Computed values

- beta-vanadia, +1.2% (001) biaxial strain: SCAN+rVV10 strain energy E$_s$ 2.647 meV/atom, avg. in-plane stress (+ = tension) 3.207 GPa
- GaAl3As4 (P3m1): PBEsol frequency of the lowest Γ-point optical mode (negative values denote imaginary frequencies) 51.60 cm^-1
- AlBN2 (Cm), +1% biaxial strain in the (010) plane: r²SCAN+rVV10 volume per atom 9 A^3/atom
- MgIn$_2$SeS$_3$ (P1, no. 1), uniaxially strained by +3.6% along [100]: r2SCAN longest S–X distance (X = first-shell neighbor) 2.490 Å, mean transverse strain ε$_{trans}$ -1.251 %
- Nb$_2$MoPt (Fm$\bar{3}$m, no. 225): PBEsol frequency of the lowest Γ-point optical mode (negative values denote imaginary frequencies) 113.1 cm^-1
- CaMgSn (P63mc): PBEsol (remark: doubtful) resistivity ρ at 300 K 33 μΩ cm
- Ga$_3$TeSe$_2$ (Cm, no. 8), +1% (001) biaxial strain: r²SCAN+D3(BJ) lattice constant a 16.76 Å, cell length b 3.910 Å, unit cell dimension c 12.37 Å, density ρ 5.054 g cm⁻³, average distance from each atom to its closest neighbor 2.474 Å, minimum distance from Te to its nearest neighbors 2.633 Å
- TaTiWMo (F$\bar{4}$3m, no. 216): PBEsol frequency of the lowest Γ-point optical mode (negative values denote imaginary frequencies) 161.2 cm^-1, λ$_{ep}$ 0.687, average distance an electron travels between collisions at 300 K 4.780 nm
- ZnS$_2$C$_2$O$_6$F$_6$ (R$\bar{3}$, no. 148): HSE06+D3(BJ) calculated band gap 8.1 eV
- layered hexagonal MgMoN$_2$, uniaxially strained by +2% along [0001]: PET-OMAD-S (machine-learned potential) volume per atom 10 A^3/atom [experiment: unstrained MgMoN2 (P63/mmc): volume 9.68 Å³/atom (298 K, diffraction)]
- Sc4N3 (Pm-3m): PET-MAD-S 1.6 (machine-learned potential) volume per atom 13 A^3/atom
- ordered Cs$_{0.5}$K$_{0.5}$Br (R$\bar{3}$m, no. 166): HSE06 calculated band gap 5.4 eV
- Cu$_2$ZrCl$_6$ (R3, no. 146): r²SCAN+D3(BJ) frequency of the lowest Γ-point optical mode (negative values denote imaginary frequencies) 55.47 cm^-1
- Ge$_7$C$_3$ (Imm2, no. 44): PBEsol formation energy 0.5 eV per atom
- YAu$_2$Si$_2$ (I4/mmm, no. 139), in the YFe$_2$Si$_2$ lattice: PBEsol electronic DOS in a window of about ±0.2 eV centered on the Fermi energy 0.212 states/eV per atom
- OsRuSb4 (P2/m): r2SCAN (remark: doubtful: the gap is so narrow that the bands may be inverted) conduction-band effective mass 0.71 m0